DFT results

According to HSE06@PBE, a (100)-oriented surface of monoclinic GaAlS3 (C2/m) (film 15.1 angstroms in thickness) has a calculated smallest direct gap of 2.655 eV.

At the HSE06@PBE level, zinc-blende ZnSe shows a calculated smallest direct gap of 2.119 eV. In experiments on it, the band gap is 2.82 eV (zincblende, 0 K).

According to DFT-PBEsol, a (100)-oriented surface of orthorhombic YAlO3 (Pnma) (film 10.7 angstroms in thickness) has a calculated smallest direct gap of 3.586 eV.

According to HSE06@PBE, a freestanding sheet of monoclinic Sn3S4Se2 (C2/m) (N = 2 layers) has a calculated smallest direct gap of 1.548 eV.

At the HSE06@PBE level, molybdomenite (PbSeO3) shows a calculated smallest direct gap of 3.946 eV. In experiments on it, the band gap is 3.17 eV.

At the DFT (LDA) level, a sheet of MoSTe (Cm) (2 layers) shows a calculated smallest direct gap of 1.072 eV.

According to HSE06@PBE, the (0001) surface of Al2O3 (P3121) (11.0 Å film) has a calculated smallest direct gap of 5.399 eV. Experimentally, bulk Al2O3 (α, R-3c) has a band gap of 8.8 eV (300 K).

At the rev-vdW-DF2 level, orthorhombic ordered Sn0.5Ge0.5Se (Pmc2_1) shows a calculated smallest direct gap of 0.882 eV.

According to hybrid DFT (HSE06), the (010) surface of Ge2SiC3 (Cm) (9.6 Å film) has a calculated smallest direct gap of 0.712 eV.

According to DFT (LDA), B1 PbSe (remark: doubtful: the gap is so narrow that the bands may be crossed or inverted) has a calculated smallest direct gap of 0.038 eV. In the lab, it shows a smallest direct gap of 0.29 eV (rocksalt, 300 K).

At the HSE06@PBE level, a freestanding sheet of rhombohedral CdCl2 (R-3m) (thickness 1 layer) shows a calculated smallest direct gap of 5.279 eV. Experimentally, bulk CdCl2 (R-3m) has a band gap of 6.4 eV (single crystal, near-normal-incidence reflectance).

At the DFT-PBE level, a (11-20)-oriented surface of trigonal B2AsSb (P3m1) (film 3.6 angstroms in thickness) shows a calculated smallest direct gap of 1.044 eV.

At the DFT (LDA) level, monoclinic ordered Zr0.5Ti0.5Se0.5S2.5 (Pm) shows a calculated smallest direct gap of 0.555 eV.

At the DFT (r2SCAN) level, a (010)-oriented surface of monoclinic CdBiS2Br (C2/m) (film 6.0 angstroms in thickness) shows a calculated smallest direct gap of 1.323 eV.

According to hybrid DFT (HSE06), a (110)-oriented surface of zinc-blende ZnS (film 11.4 angstroms in thickness) has a calculated smallest direct gap of 3.646 eV. Experimentally, bulk ZnS (zincblende, F-43m) has a band gap of 3.8 eV (direct).

According to GLLB-SC, the (010) surface of HfO2 (P21212) (10.3 Å film) has a calculated smallest direct gap of 6.400 eV. When bulk HfO2 (monoclinic, P21/c) is measured, the smallest direct gap is 5.61 eV (powder, 300 K, diffuse reflectance).

According to HSE06@PBE, a freestanding sheet of GeSi3H has a calculated smallest direct gap of 1.289 eV.

At the hybrid DFT (HSE06) level, the (11-20) surface of In2NP (P3m1) (5.8 Å film) shows a calculated smallest direct gap of 1.478 eV.

According to DFT (LDA), a (100)-oriented surface of alpha-cristobalite-like CO2 (film 4.1 angstroms in thickness) has a calculated smallest direct gap of 4.728 eV.

According to r2SCAN+D3(BJ), a freestanding sheet of rhombohedral ZnGa2S4 (R-3m) (N = 2 layers) has a calculated smallest direct gap of 1.785 eV.

At the HSE06@PBE level, a (100)-oriented surface of alpha-CaH2 (film 14.8 angstroms in thickness) shows a calculated smallest direct gap of 4.455 eV.

According to DFT-PBE, rhombohedral ordered In0.5Al0.5Sb (R3m) has a calculated smallest direct gap of 0.184 eV.

At the HSE06@PBE level, a sheet of beta-MgCl2 (P-3m1) (1 layer) shows a calculated smallest direct gap of 7.441 eV. In the lab, bulk MgCl2 (R-3m) shows a band gap of 9.2 eV.

At the HSE06@PBE level, the (10-10) surface of wurtzite InP (P63mc) (7.3 Å film) shows a calculated smallest direct gap of 1.742 eV. Experimentally, InP (P63mc) has a band gap of 1.42 eV (nanostructure, 300 K, photoluminescence).

According to hybrid DFT (HSE06), a (110)-oriented surface of sphalerite-type CdSe (film 10.7 angstroms in thickness) has a calculated smallest direct gap of 2.189 eV. Measurements on bulk CdSe (sphalerite, F-43m) find a band gap of 1.7 eV (300 K, direct).

According to DFT-PBE, a (110)-oriented surface of diamond (C) (3.8 Å thick hydrogen-passivated film) has a calculated smallest direct gap of 2.772 eV. In experiments on bulk C (diamond, Fd-3m), the smallest direct gap is 7.3 eV.

According to DFT-PBEsol, orthorhombic ordered In0.5Ga0.5S0.5Te0.5 (Pmn2_1) has a calculated smallest direct gap of 0.979 eV.

At the r2SCAN+rVV10 level, tetragonal KAlF4 (I-4m2) shows a calculated smallest direct gap of 7.477 eV.

According to HSE06@PBE, a sheet of WSeTe (P-3m1) (2 layers) has a calculated smallest direct gap of 1.835 eV.

At the HSE06@PBE level, monoclinic ordered CdSe0.25Te0.75 (Cm) shows a calculated smallest direct gap of 1.044 eV.

According to HSE06+D3(BJ), the (111) surface of Cs2GeI6 (Fm-3m) (6.5 Å film) has a calculated smallest direct gap of 0.631 eV.

According to HSE06@PBE, B1 LiF has a calculated smallest direct gap of 11.42 eV. Experimentally, LiF (Fm-3m) has a band gap of 13.6 eV (direct).